Computed values

[r²SCAN+rVV10] trigonal Sr2AgCdSnBi (space group P3m1, No. 156): formation enthalpy = -0.67 eV/atom
[DFT-HSE06] Mg6HgO8 (space group Fm-3m): calculated electronic band gap = 1.44 eV
[r²SCAN+rVV10] AuTiSe3 (space group C2/m), no spin: volume per atom = 24.3 Å3/atom
[r²SCAN+rVV10] CrFe3As3 (space group C2/m) (remark: the magnetic order is undecided): net magnetic moment μ = 0.10 Bohr magnetons per atom
[r²SCANh] triclinic CsAuI4O12 (space group P-1, No. 2): calculated electronic band gap = 3.21 eV; vs expt.: CsAuI4O12 (C2): band gap = 2.6 eV
[DFT-r2SCAN] tetragonal U4Co4ZnAl (space group P4/m, No. 83): formation enthalpy = -0.09 eV/atom
[r²SCAN+rVV10] orthorhombic AuSn2SiAs3 (space group Pbam, No. 55): net magnetic moment μ = 0.00 Bohr magnetons per atom
[PBEsol+DMFT at 300 K with a fixed double counting, paramagnetic] NbC6 (space group R-3m), double counting: fixed, bands: pbesol, kelvin: 300: paramagnetic DMFT band gap = 0.0 eV, DFT+DMFT mass enhancement factor = 2.90, DMFT Sommerfeld coefficient per mole of formula units = 23.6 mJ/(mol K²), maximum persistent local magnetic moment along one axis in the paramagnetic state (DMFT) = 0.60 Bohr magnetons, maximum root-mean-square z component of the instantaneous local moment in DMFT = 1.76 Bohr magnetons
[r²SCAN+rVV10] CuHfTaTe5 (space group R3m) (remark: the magnetic order is undecided): net magnetic moment μ = 0.00 Bohr magnetons per atom
[r²SCAN+U] monoclinic CaMnAl2O6 (space group C2/m, No. 12): density = 3.58 g/cm³, E_compound − E_competing phases = 12 meV/atom
[DFT-r2SCAN] CaAgSe2 (space group P21/c): formation enthalpy = -1.11 eV/atom
[DFT-r2SCAN] Gd3Ga5O12 (space group P-3m1): shear modulus = 65 GPa, Young modulus = 175 GPa; vs expt.: Gd3Ga5O12 (garnet, Ia-3d): shear modulus = 88.41 GPa (single crystal, 293 K, Hill average of single-crystal constants, adiabatic, ultrasonic pulse), Young's modulus = 226.2 GPa (298 K, Hill average of single-crystal stiffnesses)
[r²SCAN+U] La2NiO5 (space group P21/c): density = 6.63 g/cm³, E_compound − E_competing phases = 64 meV/atom, DOS at the Fermi level = 0.29 per eV per atom
[DFT-r2SCAN] MnIn2AlO6 (space group P-6m2): calculated electronic band gap = 0.57 eV
[DFT-r2SCAN] CsBeVS3 (space group R3m): volume per atom = 20.3 Å3/atom
[r²SCAN+rVV10] trigonal YGeRuO6 (space group P312, No. 149): net magnetic moment μ = 0.00 Bohr magnetons per atom
[DFT-r2SCAN] Heusler-type trimanganese silicide: density = 7.12 g/cm³, E_compound − E_competing phases = 80 meV/atom, E_coh = 3.79 eV/atom, DOS at the Fermi level = 0.52 per eV per atom; vs expt.: density = 6.71 g/cm³ (low temperature form, pycnometry)
[r²SCAN+U+rVV10] orthorhombic Cs3FeI5 (space group Pma2, No. 28) (remark: the magnetic order is undecided): net magnetic moment μ = 0.22 Bohr magnetons per atom
[DFT-r2SCAN] orthorhombic AlSi6 (space group Pmm2, No. 25), NSP calculation: density = 2.34 g/cm³, E_coh = 4.48 eV/atom, DOS at the Fermi level = 0.083 per eV per atom
[DFT-r2SCAN] tetragonal CsBiBr2 (space group P4/mmm, No. 123): net magnetic moment μ = 0.00 Bohr magnetons per atom
[DFT-r2SCAN] orthorhombic TlCoO2 (space group Cmc2_1, No. 36): formation enthalpy = -0.99 eV/atom
[DFT-r2SCAN] cubic CoCuGa2 (space group Fm-3m, No. 225): volume per atom = 12.4 Å3/atom
[DFT-r2SCAN] Cu2SiO3 (space group I4/mmm): calculated minimum direct energy gap = 2.07 eV
[DFT-r2SCAN] cubic TiMnRu2 (space group Fm-3m, No. 225): density = 9.06 g/cm³, E_compound − E_competing phases = 32 meV/atom, E_coh = 5.58 eV/atom, DOS at the Fermi level = 0.70 per eV per atom